First-principles data

(0001) ordered Si0.5Sn0.5 surface (R-3m), film thickness: 6.9 Å, termination: H; HSE06@PBE; calculated bandgap 1.36 eV
antifluorite Li2S (Fm-3m); DFT-HSE06; calculated bandgap 4.35 eV
ordered Ga0.8Al0.2N (I-4); DFT-PBEsol; calculated bandgap 2.18 eV; vs lab value: Ga0.8Al0.2N (alloy, wurtzite, P63mc): band gap = 3.88 eV (film, 295 K, optical transmission)
ordered Hf0.5Ti0.5O2 (P2/c); DFT-HSE06; calculated bandgap 4.52 eV; vs lab value: Hf0.5Ti0.5O2 (orthorhombic, Pbcn): optical gap = 3.42 eV (film, annealed, indirect allowed transition, XPS Hf:Ti 0.38:0.62, optical absorption)
SnCuO2 (P4mm); PBE+D3; calculated bandgap 0.00 eV
ordered Hf0.5Zr0.5SiSe (Imma); DFT (LDA); calculated bandgap 0.00 eV
Zr, (0001)-oriented film, thickness ≈ 13 Å, Sc substituted for the outermost Zr; BLYP; calculated bandgap 0.00 eV
(010) GaInS3 surface (Cm), 3.8 Å slab; DFT-PBE; calculated bandgap 1.21 eV; vs lab value: bulk GaInS3 (P61): band gap = 2.73 eV (imaging spectroscopic ellipsometry)
InSb3Se2Te4 (Pm), ultrathin sheet, thickness 1 layer; DFT-HSE06; calculated bandgap 0.68 eV
(11-20) Si2CGe surface (R3m), 5.3 Å slab; DFT-PBEsol; calculated bandgap 0.00 eV
ordered Mg0.5Cd0.5S (P3m1); HSE06@PBE; calculated bandgap 3.10 eV
(100) t-ZrO2 surface, 5.3 Å slab; HSE06@PBE; calculated bandgap 4.32 eV; vs lab value: bulk ZrO2 (tetragonal, P42/nmc): band gap = 5.8 eV
(101) ThCr2Si2-type Co2BaAs2 surface, 3.8 Å slab; DFT-PBE; calculated bandgap 0.00 eV; vs lab value: bulk Co2BaAs2 (I4/mmm): band gap = 0 eV (metallic, no gap)
Au, (111) film, about 7 Å thick, with Fe for the outermost Au; DFT-PBE; calculated bandgap 0.00 eV
AlN (Fm-3m), (110) surface, 10.0 Å film; DFT-HSE06; calculated bandgap 2.33 eV; vs lab value: bulk AlN (phase not stated): band gap = 6.2 eV (298 K, second group's measurement, ±0.1 eV, optical absorption)
ordered MoSe1.25S0.75 (Cm); HSE06@PBE; calculated bandgap 1.33 eV
(110) Al2CuNi surface (P4/mmm), 8.3 Å slab; DFT-PBE; calculated bandgap 0.00 eV
Na2HCl, (11-20)-oriented film, ~7 Å thick ({110} of the parent cubic lattice); HSEsol; calculated bandgap 4.24 eV
CaZnF4 (I41/a), (001) surface, 11.0 Å film; HSE06@PBE; calculated bandgap 7.49 eV
(110) B1 NaH surface, 6.8 Å slab; DFT (LDA); calculated bandgap 2.82 eV
InGa3AlAs5 (Cm), (010) surface, 4.1 Å film; HSE06@PBE; calculated bandgap 2.28 eV
(11-20) ordered Cd0.5Zn0.5Te surface (P3m1), 6.8 Å slab; DFT-PBE; calculated bandgap 1.87 eV
(110) In2Au surface (Fm-3m), 11.8 Å slab; WC; calculated bandgap 0.00 eV; vs lab value: bulk In2Au (Fm-3m): band gap = 0 eV (a metal, no gap)
ordered Al1.5In0.5PO5 (P1); r²SCAN+rVV10; calculated bandgap 4.16 eV
Sn2S3Se (Imm2), (110) surface, 15.7 Å film; HSE06@PBE; calculated bandgap 1.34 eV
α-SnCsI3 (Pm-3m); DFT-r2SCAN; calculated bandgap 0.46 eV
ordered YTa0.5Nb0.5O4 (P1); DFT (LDA); calculated bandgap 2.63 eV
PtPd3Ge2Si2 (Cm); DFT-r2SCAN; calculated bandgap 0.00 eV
(11-20) NbP surface (P-6m2), 11.5 Å slab; revPBE; calculated bandgap 0.00 eV; vs lab value: bulk NbP (I41md): band gap = 0 eV (a metal, no gap)
Ga2AlAs3 (I-4m2), (100) surface, 6.1 Å film; HSEsol; calculated bandgap 0.91 eV
(11-20) CuPt-ordered GaP0.5As0.5 surface, 7.8 Å slab; HSE06@PBE; calculated bandgap 1.78 eV; vs lab value: bulk GaP0.5As0.5 (alloy, F-43m): band gap = 2.05 eV
(100) ordered Ga0.2Al0.8As surface (Imm2), 8.1 Å slab; HSE06@PBE (remark: doubtful: the k-points may have missed a band edge, or a crossing of bands); calculated bandgap 1.84 eV